Calculations on Bi1 La1 O6 Sc2 [Pmn2_1] (on the lattice of LaBiIn2O6) with PBEsol (remark: doubtful) yield a hole effective mass (harmonic mean over directions) of 1.680 m₀.
With rSCAN, we obtain for wurtzite cadmium sulfide [P6_3mc] (+1% uniaxial strain along [1-100], other dimensions held) an effective mass of electrons of 0.14 m₀. As measured, unstrained CdS (P63mc) has an electron mass of 0.2 m_e (300 K).
Calculations on hafnium nitride [P6_3/mmc] (-0.75% uniaxial strain along [0001]) with HISS yield a computed band-gap energy of 0.0 eV. Experiment gives unstrained HfN (Fm-3m) a band gap of 0 eV (a metal, no gap).
Calculations on Ag1 Cu1 Pd1 Sn1 [Pmmm] with LDA yield a density of states within about 0.2 eV of the Fermi energy of 0.379 states/eV per atom and an average Fermi velocity of 8.592 10⁵ m/s.
With SCAN, we obtain for O1 Sc3 [P6_322] a density of states within about 0.2 eV of the Fermi energy of 1.288 states/eV per atom.
Calculations on Ag3 Cr1 Te4 [P-43m] with MACE-MPA-0 (machine-learned potential) yield a bulk modulus of 14 GPa.
Calculations on Cd5Hg2S7 [R3m] with HSE06 yield a computed band-gap energy of 1.4 eV.
With r²SCAN, we obtain for Al3 Ru4 Ti1 [P4/mmm] an atomic volume of 14 Å³/atom.
With PBEsol, we obtain for Hg1 S1 Se1 Zn1 [P3m1] (-1.5% biaxial strain in the (10-10) plane) a c-axis length of 6.585 Å, a theoretical density of 6.650 g/cm3, an average nearest-neighbor distance ⟨d_NN⟩ of 2.394 Å, a d_min(Hg–first shell) of 2.523 Å, a maximum distance from Hg to its first-shell neighbors of 2.614 Å and a strain perpendicular to the (10-10) plane of 1.614 %.
Calculations on ZrMnZn3Hg [R3m] (+2.4% uniaxial strain along [0001]) with AM05 yield a net magnetization of 0.2 μ_B/atom.
With PET-OMat-S (machine-learned potential), we obtain for TiRu4Ge3 [I4/mmm] an isotropic shear modulus μ (Hill approximation) of 77.05 GPa, an E_VRH of 206.0 GPa, an elastic modulus C11 of 313.6 GPa, an elastic modulus C12 of 193.7 GPa, an elastic modulus C13 of 123.8 GPa and an elastic modulus C33 of 386.1 GPa.
With LDA+SOC, we obtain for MAX-phase Mo2GaC (-1.6% uniaxial strain along [0001]) a density of states within about 0.2 eV of the Fermi energy of 0.585 states/eV per atom.